Calculated properties

Within PBEsol+D3(BJ), K3Ag3P2 (R-3m, No. 166) is found to have a calculated band gap of 0.93 eV.
CaMg2PAs (P3m1) was studied in PBEsol, where its calculated band gap equals 1.21 eV.
LaFeAl4Ge2 (R-3m, No. 166) was studied in HSE12, where its calculated band gap equals 0.00 eV.
Cs2PbF6 (P-3m1, No. 164) (at 4.5 GPa) was studied in PBE0, where its calculated band gap equals 6.74 eV.
GaAlAsSb (P3m1, No. 156) (-3.6% biaxial strain in (0001), no Poisson relaxation) was studied in mBEEF, where its calculated band gap equals 0.51 eV.
Sn2GeSi (P-4m2, No. 115) (at 8 GPa) was studied in r2SCAN0, where its calculated band gap equals 1.34 eV.
Ta2Mo3VC3 (P3m1, No. 156) (same cell size and shape as Ta2Nb3VC3) was studied in PBEsol, where its calculated band gap equals 0.00 eV.
Within LDA, MgCdSc8Zr2 (I4/mmm, No. 139) (+0.8% equibiaxial strain in (110)) is found to have a calculated band gap of 0.00 eV.
Nb3HfCN3 (P4mm, No. 99) was studied in HSE06, where its calculated band gap equals 0.00 eV.
Within r2SCAN, Fe5Ga (C2/m, No. 12) (ε_[010] = +0.8%, uniaxial) is found to have a calculated band gap of 0.00 eV.
TiWAl (P6_3/mmc, No. 194) was studied in WC, where its calculated band gap equals 0.00 eV.
Within evGW@r2SCAN, Pb3CdTeS3 (Pmmm, No. 47) is found to have a calculated band gap of 0.50 eV.
As measured, unstrained C (graphite, P63/mmc) has a band gap of 0.0 eV (0 K). Within LDA, hexagonal graphite (C) (under +2.4% shear between [11-20] and [0001]) is found to have a calculated band gap of 0.00 eV.
Zn4SSeTe2 (R3m, No. 160) was studied in AM05, where its calculated band gap equals 0.44 eV.
Hf2ZnN (P6_3/mmc, No. 194) (at 3 GPa) was studied in HSE06, where its calculated band gap equals 0.00 eV.
Within HSE06, NbRhBi (F-43m, No. 216) is found to have a calculated band gap of 0.00 eV.
Ca4AsSe2Cl (I4/mmm, No. 139) was studied in r2SCAN+D3(BJ), where its calculated band gap equals 1.75 eV.
LiLa2AuO2Se2 (P-4m2) (+2.4% biaxial strain in the (001) plane) was studied in HSE06, where its calculated band gap equals 2.09 eV.
Ba4Zn (I4/m, No. 87) was studied in LDA, where its calculated band gap equals 0.00 eV.
Within WC, IrIn6 (P4/mmm, No. 123) is found to have a calculated band gap of 0.00 eV.
WNiCuAl (F-43m, No. 216) was studied in MN12-SX, where its calculated band gap equals 0.00 eV.
Mg5S2Se3 (Imm2, No. 44) was studied in HSE06, where its calculated band gap equals 3.73 eV.
In2AlAs2Sb (Imm2) was studied in HSE06, where its calculated band gap equals 0.65 eV.
Experimentally, CuGaSe2 (I-42d) has a band gap of 1.64 eV (chalcopyrite, direct). chalcopyrite CuGaSe2 (I-42d) was studied in HSE06, where its calculated band gap equals 1.37 eV.
Within HSE06, BaHfAs2O8 (C2/m, No. 12) (same cell size and shape as BaTiAs2O8) is found to have a calculated band gap of 6.18 eV.
GaAlAs2 (P3m1) (+1.5% biaxial strain in the (0001) plane) was studied in LDA, where its calculated band gap equals 0.43 eV.
Na2AgCl3 (I4/mmm) was studied in mBEEF, where its calculated band gap equals 2.72 eV.
Experimentally, unstrained Cu2CdSiS4 (Pmn21) has a band gap of 2.52 eV (powder, UV/Vis/NIR diffuse reflectance). Within PBEsol, wurtzite-stannite Cu2CdSiS4 (ε_[010] = +1.5%, uniaxial) is found to have a calculated band gap of 1.07 eV.
Within MS-B86bl, SbTeSe (C2/m, No. 12) is found to have a calculated band gap of 0.17 eV.
LaIr2B2N (Fmmm, No. 69) was studied in HISS, where its calculated band gap equals 0.00 eV.
MgSc2Ni (P4/mmm, No. 123) was studied in PBEsol, where its calculated band gap equals 0.00 eV.
Within HSE06, Rb2CsKAg4S4 (C2/m, No. 12) (-1% equibiaxial strain in (100)) is found to have a calculated band gap of 1.32 eV.